Computed values

Crystal  Symmetry  System  Functional  Remark  Result  experiment
MgZn4Se5  R3m, rhombohedral  -  PBE+D3  -  formation energy -0.8 eV per atom  -
wurtzite SiC  -  started as wurtzite  GFN1-xTB (tight binding)  -  energy relative to the P3m1 structure -638.6 meV/atom  -
Na5AuO2S  P4/mmm  -2.4% biaxial strain in the (001) plane  PBE0@PBE  -  theoretical smallest direct gap 4.330 eV  -
Sn3GeSi2N8  Pm, monoclinic  -1.2% biaxial strain in the (001) plane  PBEsol  -  theoretical smallest direct gap 1.213 eV  -
1T-ZrSe2  P-3m1, trigonal  -  LDA  doubtful: the gap is so narrow that the bands may be crossed or inverted  theoretical smallest direct gap 0.967 eV  smallest direct gap = 1.61 eV
Na2Mg2CS  P4mm, tetragonal  +1.5% biaxial strain in the (001) plane, other dimensions held  PBEsol  -  mean distance to the nearest neighbour 2.461 Å; shortest distance from Na to its first shell of neighbours 2.663 Å; longest distance from Na to its first shell of neighbours 3.258 Å  -
ZrTaC2  R-3m, rhombohedral  -1% uniaxial strain along [0001]  PBE  -  theoretical band gap 0.0 eV  -
cubic VFeSb  -  on the lattice of NbFeSb  PBEsol  -  shear modulus (Hill average) 45.75 GPa; Young's modulus (Hill average) 121.5 GPa; elastic constant C11 223.5 GPa; elastic constant C12 64.72 GPa; elastic constant C44 31.08 GPa  -
Ga5NP3As  Imm2, orthorhombic  -  PET-OMat-S (machine-learned potential)  -  formation energy -0.3 eV per atom  -
MgZn3O4  I-42m, tetragonal  +3% biaxial strain in the (100) plane, other dimensions held  HSE06@PBE  -  theoretical band gap 2.8 eV  Mg0.25Zn0.75O (alloy, wurtzite, P63mc): band gap = 3.8 eV (film, 300 K, optical absorption)
YSc2N3  P-3m1, trigonal  -2% uniaxial strain along [0001]  PBE  -  lattice constant a 3.304 Å; lattice constant c 7.890 Å; density 4.917 g/cm³; mean distance to the nearest neighbour 2.302 Å; shortest distance from Y to its first shell of neighbours 2.378 Å; longest distance from Y to its first shell of neighbours 2.378 Å  -
Ti3Pd3GeSi2  P-62m, hexagonal  -3.6% biaxial strain in the (0001) plane  r2SCAN  -  lattice constant a 6.217 Å; lattice constant c 3.919 Å; density 7.489 g/cm³; mean distance to the nearest neighbour 2.460 Å; shortest distance from Ti to its first shell of neighbours 2.641 Å; longest distance from Ti to its first shell of neighbours 3.212 Å  -